Calculated properties

Compound; Symmetry; Case; Method; Calculated E_gap [eV]; expt.
vacancy-ordered double perovskite cesium hexachlorotellurate; -; +2% biaxial strain in the (001) plane; GW (G0W0 from PBE); 4.35; unstrained Cs2TeCl6 (Fm-3m): optical gap = 2.51 eV (powder, optical absorption edge)
GeHfO4; Cmmm, orthorhombic; -2.4% uniaxial strain along [001]; HSE06@PBE; 3.29; -
hexagonal Mg2Ni; P6222, hexagonal; +2.4% biaxial strain in the (11-20) plane; DFT-PBE; 0.00; -
HfSnS3Se; P3m1; -; DFT (LDA); 0.30; -